When Cd2Mg2SSeTe2 (Amm2, no. 38) is calculated with r2SCAN meta-GGA, the V/N is 29.8 A^3/atom.

We ran PET-OMat-S (machine-learned potential) on GaMgNiRu (Pmmm, no. 47) and found that its V/N is 13.7 A^3/atom.

We ran PBE0 on Ba2Mg2SiGe (Pmc21) and found that its V/N is 28.0 A^3/atom.

When WVIr2 (P4/mmm) is calculated with optB86b-vdW, the V/N is 14.4 A^3/atom.

We ran SCAN+rVV10 on YSi2 (P6/mmm) (+2.4% uniaxial strain along [1-100]) and found that its V/N is 18.7 A^3/atom. Experiment gives unstrained YSi2 (P6/mmm) a volume of 17.53 Å³/atom (diffraction).

When r-BN ((0001) in-plane biaxial strain of -1.5%) is calculated with GFN1-xTB (tight binding), the V/N is 9.0 A^3/atom. In experiments on unstrained BN (F-43m), the volume is 5.91 Å³/atom (diffraction).

When Br4K2Sn (C2/m, no. 12) is calculated with rev-vdW-DF2 (remark: doubtful: it relaxed to a cell whose proportions differ from the given one's by over 8%), the V/N is 34.8 A^3/atom.

We ran DFT (PBEsol) on Cs2KLa3Te6 (C2/m, no. 12) and found that its V/N is 40.6 A^3/atom.

When Ba2LaO6Sb (R-3, no. 148) is calculated with DFT-LDA, the V/N is 15.5 A^3/atom.

We ran SevenNet-0 (machine-learned potential) on wurtzite SiGe (P63mc) (at 1.5 GPa) and found that its V/N is 21.7 A^3/atom.

We ran DFT (PBEsol) on N3NaZr2 (P-3m1, no. 164) and found that its V/N is 12.7 A^3/atom.

When kesterite Cu2Se4SnZn (at 1.5 GPa) is calculated with r2SCAN meta-GGA, the V/N is 22.6 A^3/atom. Measurements on Cu2Se4SnZn (I-42m) at ambient pressure find a volume of 22.93 Å³/atom (diffraction).

We ran r2SCAN+D3(BJ)-ATM on BeSe (P4_2/mnm, no. 136) and found that its V/N is 17.8 A^3/atom.

We ran r2SCAN meta-GGA on TlSe-type In0.5Ga0.5Te (I4/mcm, no. 140) and found that its V/N is 30.9 A^3/atom.

We ran DFT (PBEsol) on In2ScZn (P4/mmm, no. 123) and found that its V/N is 19.7 A^3/atom.

When NiO4Sr3 (R-3c, no. 167) is calculated with SOGGA, the V/N is 15.1 A^3/atom.